DFT results

Crystal, Symmetry, Case, Functional, Remark, Result, measured
Cs2TlAlCl6, Fm-3m, -1.5% biaxial strain in the (111) plane, HSE06, doubtful, electron band mass 0.42 m₀, -
orthorhombic Ti2N2S, Cmc21, -2% uniaxial strain along [001], PBEsol, without LO-TO splitting, highest-frequency Γ mode without LO–TO splitting 773 cm^-1, -
tetragonal SrTi2ZrO6, P4/mmm, -, SevenNet-0 (machine-learned potential), -, lowest zone-center optical phonon frequency (negative if imaginary) -187.0 cm^-1, -
tetragonal strontium aluminum niobate, P4/mmm, -2% uniaxial strain along [001], HSE06, -, volume per atom 11.8 A^3/atom, -
GeTa2Se4, C2/m, -, PBEsol, -, volume per atom 20.9 A^3/atom, -
triclinic C16Cl8N2, P-1, -, rVV10, -, lowest zone-center optical phonon frequency (negative if imaginary) 35.39 cm^-1, -
orthorhombic sulfur dioxide, Aea2, -, GLLB-SC, -, harmonic mean of the directional hole effective masses 2.368 m₀, -
TaTiCo6, Pmm2, "+2% biaxial strain in the (001) plane, other dimensions held", r²SCAN, doubtful, mean density of states in a window of roughly ±0.2 eV centred on EF 0.779 states/eV per atom; spin polarization P close to the Fermi level -51.41 %; largest atomic spin magnetic moment 1.674 Bohr magnetons; ΔE vs. the undeformed cell 13.11 meV/atom; average in-plane stress (tensile positive) 8.412 GPa, -
NpO2F2, R-3m, -, rVV10+SOC, -, net spin moment 0.15 μB per atom, -
tetragonal Cd5Li4, I4/mmm, -, GAM, -, heat of formation -0.07 eV per atom, -
cubic Mg2Ni, Fm-3m, -, PET-OMat-S (machine-learned potential), -, volume per atom 19.1 A^3/atom, Mg2Ni (P6222): volume 17.17 Å³/atom (diffraction)
tetragonal Ta3MoCo2Cu2, P4mm, -, EAM (force field), doubtful: it relaxed to a cell whose proportions differ from the given one's by over 8%, lowest zone-center optical phonon frequency (negative if imaginary) 19.19 cm^-1, -
orthorhombic Ga4Sb4P5As3, Pmm2, -, GAM, doubtful: it relaxed to a cell whose proportions differ from the given one's by over 8%, mean density of states in a window of roughly ±0.4 eV centred on EF 0.369 states/eV per atom, -
trigonal Bi5SbS4Te5, P3m1, -1% biaxial strain in the (0001) plane, r²SCAN+D3(BJ), -, calculated energy gap 0.34 eV, -
HfSnS2Te2, P-3m1, +1% biaxial strain in the (0001) plane, rev-vdW-DF2, -, volume per atom 26.4 A^3/atom, -
Sc4GaC2Bi, P-6m2, -, LDA, -, mean density of states in a window of roughly ±0.2 eV centred on EF 0.382 states/eV per atom, -
orthorhombic CaRuSi3, Cmmm, -, PET-OMat-S (machine-learned potential), without LO-TO splitting, highest-frequency Γ mode without LO–TO splitting 464 cm^-1, -
tetragonal Al3N2As, I-4m2, +1.5% biaxial strain in the (001) plane, LDA, -, calculated energy gap 0.00 eV, -
Ti3MoAl2, P4/mmm, at 4 GPa, HSE06, "doubtful: the run may have ended in a false, metastable or unconverged electronic or spin state", mean density of states in a window of roughly ±0.2 eV centred on EF 0.334 states/eV per atom, -
rhombohedral RuPt2AgAu4, R-3m, -, r²SCAN, -, net spin moment 0.31 μB per atom, -
rhombohedral Ge3Si6C, R3m, +2% biaxial strain in the (0001) plane, PBEsol, -, volume per atom 19.4 A^3/atom, -
La2Cu2AlGa5, Amm2, "+2.4% uniaxial strain along [001], other dimensions held", PBEsol, -, mean density of states in a window of roughly ±0.2 eV centred on EF 0.336 states/eV per atom; ΔE vs. the undeformed cell 4.620 meV/atom; applied uniaxial stress (σ > 0 for tension) 3.120 GPa, -
orthorhombic indium tantalate, Cmcm, "-2.4% biaxial strain in the (001) plane, other dimensions held", AM05, -, calculated Eg (direct) 3.551 eV, -
CoRhAu, P4/nmm, -, PBEsol+DMFT, -, largest paramagnetic-state d-shell local moment at long times 1.158 Bohr magnetons; instantaneous d-shell moment (maximum over sites) 1.759 Bohr magnetons; ratio of the quasiparticle effective mass to the band mass 2.523, -